First-principles data

RPBE run on ScCoNi (space group Imma), (101) surface (remark: on (101), nearest to Co) finished: RPBE energy barrier for N₂ dissociation from the molecularly adsorbed state = 1.06 eV, RPBE transition-state energy for N₂ dissociation = 0.17 eV, DFT-RPBE energy of side-by-side N₂ dissociation products = -1.23 eV
HSE06 run on potassium chlorosulfate (space group P2₁/m) finished: calculated minimum direct energy gap = 6.30 eV
r2SCAN run on CsZr2Sn2Te2 (space group I4/mmm), (001) surface finished: WF = 1.79 eV
BEEF-vdW run on Ni₂ThTb₂ (space group C2/m) finished: D_calc = 9.33 g/cc, D(E_F) = 1.16 per eV per atom
r2SCAN run on cubic zirconium trialuminide finished: E_f = -0.50 eV atom⁻¹ [measured: ZrAl3 (D023 tetragonal (tI16), I4/mmm): formation enthalpy -206.4 kJ/mol (298 K, solution calorimetry in liquid Al)]
r2SCAN+rVV10 run on TlZnCl3 (space group P212121) finished: volume per atom = 27.2 Å³/atom
LDA run on GaIn3As4 on In2AsSb at +0.5% strain, cation first (remark: positive if it keeps its carrier in the second material) finished: valence band offset (VBO) = 0.0886 eV, conduction-band offset ΔE_c = -0.227 eV
r2SCAN+rVV10 run on GdBrCl₂ (space group Cm) finished: net spin moment = 0.00 μ_B/atom
HSE (33% exact exchange) defect energies in mass action run on ZnTe containing 10^20 As atoms/cm³, grown at 1000 °C and anion richness 0.4 (0 = anion-poor, 1 = anion-rich) finished: decimal logarithm of the hole number density per cubic centimetre = 19.98, log10 of the compensating charge density in cm⁻³ = 18.38, supersaturation Δμ = 0.241 eV
r2SCAN+D4 run on matlockite-type yttrium oxychloride, (0 0 1) slab finished: E_vac − E_VBM = 7.79 eV
PBE run on Rh₃Os (space group P4/mmm) finished: E_f = 0.02 eV atom⁻¹
r2SCAN+rVV10 run on ZnK₂Te₂ (space group Ibam) finished: D_calc = 3.80 g/cc, energy relative to competing phases = -51 meV/atom, E_coh = 2.73 eV atom⁻¹